Calculated properties

- zircon-type ytterbium vanadate: LDA (remark: the same as without the splitting, since it is a metal in LDA) maximum Gamma-point phonon wavenumber with the LO-TO correction 914 1/cm
- AlB2-type tantalum diboride: vdW-DF3-opt2 length of lattice vector a 3.090 angstrom, cell parameter along the c axis 3.315 angstrom [experiment: a = 3.088, c = 3.226 Å (hexagonal)]
- In2BaO4 [P21/c], at the r2SCAN geometry: r²SCAN with spin-orbit coupling calculated bandgap 1.86 eV [experiment: band gap = 2.8 eV (monoclinic, powder, diffuse reflectance)]
- alpha-manganous sulfate: BEEF-vdW length of lattice vector a 5.364 angstrom, b lattice parameter 8.194 angstrom, cell parameter along the c axis 6.951 angstrom [experiment: a = 5.267, b = 8.046, c = 6.848 Å (diffraction, on the paper's own axes)]
- AlB2-type ZrB2 [P6/mmm]: optB86b-vdW formation energy from the elements -1.06 eV per atom [experiment: formation enthalpy = -76.7 kcal/mol (298 K)]
- sperrylite (platinum diarsenide): MS2 bulk modulus B0 157 GPa [experiment: bulk modulus = 224 GPa (cubic pyrite, powder, synchrotron X-ray diffraction in diamond anvil cell)]
- tetragonal BiOCl [P4/nmm]: HSE06 length of lattice vector a 3.871 angstrom, cell parameter along the c axis 7.933 angstrom [experiment: a = 3.887, c = 7.354 Å (diffraction)]
- GaBr3 (gallium bromide) [P21/c]: rVV10 formation energy from the elements -0.75 eV per atom [experiment: GaBr3 (phase not stated): formation enthalpy = -386.6 kJ/mol, or -1.002 eV/atom (298 K)]
- zinc blende aluminum monophosphide: rev-vdW-DF2 calculated Eg^dir 3.14 eV [experiment: smallest direct gap = 3.58 eV (zincblende, 300 K)]
- OsGe2 (osmium digermanide) [C2/m]: B3LYP length of lattice vector a 9.098 angstrom, b lattice parameter 3.158 angstrom, cell parameter along the c axis 7.816 angstrom, unit cell parameter beta 119.31 degrees
- Ba5B3O9F [Pnma]: r2SCAN formation energy from the elements -3.14 eV per atom
- K2Cd(CN)4 (potassium cadmium cyanide) [Fd-3m]: MS2 length of lattice vector a 12.894 angstrom [experiment: a = 12.87 Å (H1_1 (spinel type), diffraction)]